Calculated properties

## tetragonal Nb$_{2}$W (space group No. 139)
anisotropic Eliashberg theory in PBEsol results
T$_{c}$ obtained by solving the anisotropic Eliashberg equations: 2.2 K

## tetragonal SrCdBi$_{2}$ (space group No. 139)
r2SCAN+rVV10 results
average volume per atom: 31 A^3/atom

## orthorhombic Ba$_{2}$TeO$_{4}$ (space group No. 42)
DFT-r2SCAN results
average volume per atom: 19 A^3/atom

## hexagonal LiLaSn (space group No. 186)
DFT-r2SCAN results
ΔH$_{f}$: -0.8 eV atom⁻¹

## cubic SrCuH$_{3}$ (space group No. 221)
DFT-r2SCAN results
average volume per atom: 10 A^3/atom

## Li4ZnSi2 (space group R-3m)
r2SCAN+rVV10 results
average volume per atom: 16 A^3/atom

## Zn2H4C(CO3)2 (space group Cm)
DFT-r2SCAN results
ΔH$_{f}$: -1.0 eV atom⁻¹

## tetragonal SrSn$_{2}$Bi (space group No. 123)
DFT-PBE results
average volume per atom: 30 A^3/atom

## Li2BiSbO6 (space group C2)
DFT-HSE06 results
calculated smallest direct gap: 3.27 eV

## La4RuPb2 (space group I-42d)
DFT-r2SCAN results
net spin moment: 0.0 μ_B/atom

## monoclinic rubidium fluorosulfite (space group No. 11)
DFT-r2SCAN results
ω$_{max}$(Γ) without LO-TO splitting: 1186 cm^-1
frequency of the most intense Raman mode in the 120–400 cm⁻¹ range: 363 cm^-1
Raman scattering efficiency of the strongest peak in the 120–400 cm⁻¹ range: 62.0 10⁻⁹ per cm and steradian
total Raman scattering efficiency in the 120–400 cm⁻¹ range (excluding LO modes): 91.0 10⁻⁹ per cm and steradian
area of the dominant Raman band in the 120–400 cm⁻¹ window normalised to the whole-spectrum area: 27 %

## trigonal RbNa$_{3}$(SO$_{4}$)$_{2}$ (space group No. 164)
r2SCAN+rVV10 results
remark: without LO-TO splitting
highest optical phonon frequency at Γ: 1198 cm^-1

## SrAl2O4 (space group P63)
a switching path (energies and Berry phases in r2SCAN) results
ideal polarisation reversal field: 12.4 MV/cm

## cubic double perovskite Ba$_{2}$ZnUO$_{6}$
DFT-r2SCAN results
ΔH$_{f}$: -3.0 eV atom⁻¹

## rhombohedral K$_{3}$Au$_{3}$Sb$_{2}$ (space group No. 166), carriers: electrons
PBEsol, with HSE06's band energies results
percentage of n-type resistivity due to acoustic-phonon scattering, rounded to the nearest 5%: 0.0 %
DOS effective mass m*$_{d}$ of electrons with HSE06 band energies: 0.46 m₀

## monoclinic K$_{2}$MgNi$_{2}$O$_{6}$ (space group No. 12), temperature: 300
Boltzmann equation in PET-MAD, on a structure that the potential relaxed and DFT didn't results
relative weight of the Wigner coherence term in κ$_{lat}$ at 300 K (BTE with an ML interatomic potential): 3 %
four-phonon scattering rate normalized to the total rate for heat-carrying phonons at 300 K (BTE with MLP force constants): 8 %
phonon MFP at 50% of cumulative κ$_{L}$ at 300 K from the Boltzmann transport equation with an MLIP: 13.9 nm

## Lu2RuS (space group R-3m)
DFT-r2SCAN results
average volume per atom: 20 A^3/atom

## orthorhombic NaNiP$_{3}$ (space group No. 65), spin-restricted
DFT-r2SCAN results
calculated E$_{gap}$: 0.0 eV

## orthorhombic cesium dibromochloride (space group No. 26), gap: HSE06, wavelength: 589, thickness: 500
r2SCAN with spin-orbit coupling, by independent particles and with the shift to HSE06's gap results
variation of the optical absorption onset with polarisation (SOC included): 3.90 eV
α at 589 nm with spin–orbit interaction: 0.00 per μm
IPA optical dielectric constant including spin-orbit interaction: 4.15
SOC-corrected Abbe value: 6.9

## orthorhombic BaIr$_{2}$H$_{7}$ (space group No. 65)
DFT-PBEsol results
ΔH$_{f}$: -0.3 eV atom⁻¹

## tetragonal PbBi$_{2}$Ta$_{2}$O$_{9}$ (space group No. 139)
DFT-r2SCAN results
ΔH$_{f}$: -2.2 eV atom⁻¹

## zircon-type LuVO4 (space group I41/amd)
Boltzmann equation in r2SCAN results
average lattice thermal conductivity at 300 K (r2SCAN): 6.86 W m-1 K-1
measured: thermal conductivity = 8 W/(m K) (single crystal, along c, undoped, approximate literature average)

## orthorhombic KAlS$_{2}$ (space group No. 33)
DD-r2SCANH results
calculated E$_{gap}$: 6.0 eV

## GaSi3P (space group R3m)
G0W0 with spin-orbit coupling results
calculated E$_{gap}$: 1.4 eV

## Mg2PdHg (space group Fm-3m)
DFT-r2SCAN results
calculated E$_{gap}$: 0.0 eV

## hexagonal CaNi$_{2}$Si (space group No. 194)
DFT-r2SCAN results
v$_{F}$ (rms): 6.00 10⁵ m/s

## tetragonal MgGa$_{2}$GeN$_{4}$ (space group No. 121)
a calculation of effective masses (r2SCAN on HSE06's structure, without spin-orbit coupling) results
averaged hole mass from the r2SCAN meta-GGA: 1.12 m₀
DOS effective mass of electrons m$_{de}$: 0.21 m₀
electron effective mass in the lightest direction: 0.21 m₀
heaviest principal electron mass: 0.22 m₀
CB to CB+1 separation ΔE at the CBM k-point: 1.18 eV
valence-band DOS effective mass: 1.93 m₀

## CaPd2Au3 (space group P6/mmm)
DFT-r2SCAN results
calculated E$_{gap}$: 0.0 eV

## AlB2-type calcium diboride
linear response in PBEsol results
electron-phonon coupling constant λ: 0.78

## orthorhombic Li$_{2}$Sb (space group No. 63)
r2SCAN+rVV10 results
average volume per atom: 20 A^3/atom
measured: Li2Sb (P-62c): volume = 19.83 Å³/atom (diffraction)

## monoclinic NbS$_{2}$Cl$_{2}$ (space group No. 12)
DFT-r2SCAN results
crystal density: 3.28 g/cm^3
signed distance to the hull of all other phases (positive above): -43 meV per atom
cohesion energy: 4.23 eV atom⁻¹
measured: density = 3.45 g/cm³ (monoclinic, X-ray density)

## SeBr2Cl2 (space group P2/c)
r2SCAN+rVV10 with independent particles and HSE06's gap, where absorption reaches 1 per μm results
remark: by direct transitions alone, 0.06 eV above the indirect gap
photon energy at which the absorption coefficient reaches 1 μm⁻¹: 2.98 eV